{"formula": "HoWO4Br", "sg": "P-1", "xc": "HSE06", "remark": "4f levels left out", "calculated min. direct gap [eV]": 3.95, "calculated fundamental gap including spin–orbit effects [eV]": 3.63}
{"formula": "CaIr2Si2", "sg": "P4/nmm", "xc": "r²SCAN", "crystallographic density Dx [g/cm3]": 9.54, "E_hull (compound itself excluded from the hull) [meV/atom]": 53, "cohesive energy [eV/atom]": 6.10, "density of states at the Fermi level [per eV per atom]": 0.41}
{"formula": "Pd4Sb", "sg": "C2/m", "case": "(001) surface", "xc": "r²SCAN", "specific surface energy [J m-2]": 1.06}
{"formula": "La", "sg": "P6/mmm", "experimental value": "La (dhcp, P63/mmc): shear modulus = 14.9 GPa, Young's modulus = 38 GPa", "xc": "r2SCAN+rVV10", "shear modulus G [GPa]": 5, "Young's modulus E [GPa]": 14}
{"formula": "KY3O4F2", "sg": "P-3m1", "case": "(01-13) face", "xc": "r2SCAN+rVV10", "specific surface energy [J m-2]": 0.95}
{"formula": "LiAlZr6I12", "sg": "R-3", "xc": "r2SCAN+rVV10", "shear modulus G [GPa]": 19, "Young's modulus E [GPa]": 47}
{"formula": "Cu4TiTe4", "sg": "P-43m", "xc": "r2SCAN+rVV10", "remark": "with most of the surface rearranged", "mean specific surface energy of the Wulff polyhedron [J m-2]": 0.50, "fraction of the Wulff shape covered by the predominant {hkl} family [%]": 57, "flatness of the equilibrium crystal habit": 1, "degree of elongation of the equilibrium particle shape": 1, "sphericity (Wulff construction)": 0.92, "E_f of a 5 nm nanoparticle [eV/atom]": -0.219}
{"formula": "ThNiGe2", "sg": "Cmcm", "xc": "r²SCAN", "mean atomic volume [Å3/atom]": 18.6}
{"formula": "HfZr3CN3", "sg": "Pm-3m", "case": "(100) face", "xc": "r²SCAN", "specific surface energy [J m-2]": 1.58}
{"formula": "Rb2NaTmF6", "sg": "I4/m", "xc": "r²SCAN", "hole polaron level above the VBM [eV]": 4.90, "self-trapping energy for holes [eV]": 1.86, "activation energy for hole hopping [eV]": 0.24}
{"formula": "Mg6Nb21C26", "sg": "Fm-3m", "xc": "LDA", "mean atomic volume [Å3/atom]": 11.1}
{"formula": "Cs2Hf2CP2", "sg": "I4/mmm", "xc": "r2SCAN+rVV10", "mean atomic volume [Å3/atom]": 25.6}
{"formula": "LaNiZn", "sg": "P-62m", "case": "(10-12) face, NM calculation", "xc": "GGA-PBEsol", "vacuum work function [eV]": 3.10}
{"formula": "GaAlO3", "sg": "P2/c", "experimental value": "GaAlO3 (alloy, R-3c): band gap = 6.45 eV (film, XPS energy-loss onset)", "xc": "PBE0", "calculated min. direct gap [eV]": 6.94, "crystallographic density Dx [g/cm3]": 5.31, "E_hull (compound itself excluded from the hull) [meV/atom]": 27}
{"formula": "CaLu2ZrTe6", "sg": "C2/m", "xc": "r2SCAN+rVV10", "bulk elastic modulus [GPa]": 31}
{"formula": "V3(PO4)2", "sg": "P21/c", "xc": "HSE06", "largest local moment [μB]": 2.27, "volume magnetization μ0M [T]": 0.00, "E(lowest non-FM order) − E(FM) [meV per magnetic atom]": -41}
{"formula": "Cd2NbSbO7", "sg": "Imma", "xc": "r²SCAN", "crystallographic density Dx [g/cm3]": 6.59, "E_hull (compound itself excluded from the hull) [meV/atom]": 0, "cohesive energy [eV/atom]": 4.75}
{"formula": "TbNiSn", "sg": "Pnma", "xc": "r²SCAN", "ΔEf [eV/atom]": -0.71}
{"formula": "Lu2Ti3O7S2", "sg": "Pbcm", "xc": "HSE06", "calculated band gap [eV]": 1.87}
{"formula": "Ag2SiTeO6", "sg": "R3", "xc": "r2SCAN+rVV10", "ΔEf [eV/atom]": -1.39}
{"formula": "zincblende GeC", "sg": "F-43m", "xc": "r²SCAN", "mean atomic volume [Å3/atom]": 11.9}
{"formula": "Fe16Co32Si15", "sg": "Im-3m", "xc": "r²SCAN", "largest local moment [μB]": 3.07, "volume magnetization μ0M [T]": 1.54, "modulus of the electron spin polarization P(EF) [%]": 99, "E(lowest non-FM order) − E(FM) [meV per magnetic atom]": 138}
{"formula": "Hf36Al4Si16O", "sg": "Cm", "case": "NM calculation", "xc": "r²SCAN", "ΔEf [eV/atom]": -0.77}
{"formula": "Sc3As5O12", "sg": "I-43m", "xc": "r²SCAN", "ΔEf [eV/atom]": -2.23}